{"compound": "Pb₇Sn₃", "space_group": "#12", "method": "HSE06", "atomic volume [Å^3/atom]": 29.9}
{"compound": "K₃Cu₃P₂", "space_group": "#166", "system": "P = 1 GPa", "method": "PET-OMat-S+D3(BJ) (machine-learned potential)", "atomic volume [Å^3/atom]": 21.4, "measured": "K3Cu3P2 (R-3m) at ambient pressure: volume 23.53 Å³/atom (diffraction)"}
{"compound": "Ta2Ge", "space_group": "I4/mmm", "method": "PBEsol", "atomic volume [Å^3/atom]": 16.7}
{"compound": "Mo3AlGa2Sb3", "space_group": "Fmm2", "system": "-2.4% biaxial strain in the (100) plane", "method": "PBEsol", "atomic volume [Å^3/atom]": 16.3}
{"compound": "TaW₄", "space_group": "#166", "system": "ε_biax = +2% in the (112̄0) plane", "method": "r2SCAN", "atomic volume [Å^3/atom]": 16.6}
{"compound": "Ga3AlAsBi3", "space_group": "Pmm2", "method": "PBEsol", "atomic volume [Å^3/atom]": 29.2}
{"compound": "Cd₅SSe₃Te", "space_group": "#160", "method": "r2SCAN", "atomic volume [Å^3/atom]": 29.3}
{"compound": "double perovskite Ba₂GdSbO₆", "method": "r2SCAN", "atomic volume [Å^3/atom]": 15.3}